Simulation summary

At the SCAN level, NbPt in #10 shows a formation energy of -0.88 eV per atom.
According to PBEsol+U+SOC, NiO in #139 (UUD spin structure) (remark: doubtful) has an energy relative to the parallel start of -60.23 meV per Ni atom.
According to PET-OMAD-S (machine-learned potential), Ba2Cu2PAs in P-6m2 (-3% biaxial strain in the (10-10) plane) has a volume of 22.5 Å³ per atom.
At the r²SCAN+rVV10 level, MgNi₂Ga in #123 shows a volume of 12.7 Å³ per atom.
At the r²SCAN level, SrAuSn2 in Cmcm (+2% uniaxial strain along [100], other dimensions held) shows a density of states within about 0.2 eV of the Fermi level of 0.318 states/eV per atom, an energy relative to the unstrained cell of 2.103 meV/atom and a uniaxial stress, positive in tension of 1.207 GPa.
At the TPSS level, Cr₂CN in #59 (remark: doubtful: it includes the strain energy of another functional's geometry) shows an energy relative to the P-6m2 order of 9.015 meV/atom.
At the HSEsol level, TiIn₇ in #225 shows a bulk modulus of 64 GPa.
At the r²SCAN level, MgLi₂SnS₄ in #121 shows a volume of 22.1 Å³ per atom.
At the LDA level, HfAuAg in #107 shows a lowest optical phonon at the zone centre (negative if imaginary) of 113.0 cm⁻¹.
At the HSE06 level, Sr₂SnF₈ in #12 shows an onset of strong absorption (10 per μm) of 8.537 eV, a reflectance at 589 nm of 2.997 %, a refractive index at 589 nm of 1.419, an extinction coefficient at 589 nm of 0.000, a refractive index at 193 nm of 1.509 and an extinction coefficient at 193 nm of 0.000.
At the PBEsol level, arsenopyrite-type RhSb₂ (+2.4% [100] uniaxial strain) shows an energy relative to the unstrained cell of 5.675 meV/atom and a uniaxial stress, positive in tension of 3.672 GPa.
At the EAM (force field) level, TaW₂Al₅ in #123 (remark: doubtful: it relaxed to a cell whose proportions differ from the given one's by over 8%) shows a lowest optical phonon at the zone centre (negative if imaginary) of 58.91 cm⁻¹.
According to HSE06, NaBa2O6I in Fm-3m has a calculated band gap of 4.56 eV.
At the PBEsol+DMFT level, HMnOCl in #36 shows a largest lasting moment of a d shell in the paramagnet of 4.873 μB and a largest instantaneous moment of a d shell of 4.885 μB.
At the AM05 level, Rb2PbTe2 in Ibam shows a calculated band gap of 1.49 eV.
According to r²SCAN, TiNbCu₄Al₂ in #123 (+1% isotropic strain within the (001) plane) (remark: doubtful) has a net magnetic moment of 0.16 μB per atom.
At the PBEsol level, Zr₄VC₄ in #87 shows a transverse speed of sound in a polycrystal of 4.564 km/s and an elastic Debye temperature of 635.6 K.
At the r²SCAN level, Hf2ZrWNi2Si6 in Cm shows a density of 8.277 g/cm³, a mean distance to the nearest neighbour of 2.494 Å, a lattice constant a of 7.424 Å, a lattice constant b of 7.273 Å, a lattice constant c of 7.068 Å and a β of the conventional cell of 105.2 °.
At the LDA level, ordered Mg₀.₅Cd₀.₅S in #115 shows a bulk modulus of 62 GPa.
At the r²SCAN level, Fe₆Si in #166 shows a net magnetic moment of 2.00 μB per atom.
At the r²SCAN+rVV10 level, AlCu₁₁ in #12 shows a volume of 11.5 Å³ per atom.
At the HSE06+D3(BJ) level, C₁₀H₄Cl₅NO₂S in #2 (-2% [001] uniaxial strain) shows a volume of 15.2 Å³ per atom. In experiments on unstrained C10H4Cl5NO2S (P-1), the volume is 15.86 Å³/atom (294 K, diffraction).
At the rev-vdW-DF2 level, Mn₂Fe₅Ni in #99 shows a density of states within about 0.2 eV of the Fermi level of 1.166 states/eV per atom, a spin polarisation near the Fermi level of 15.60 % and a largest spin moment on one atom of 2.537 μB.
At the HSE06 level, Ac₂SeTeCl₂ in #164 shows a volume of 29.4 Å³ per atom.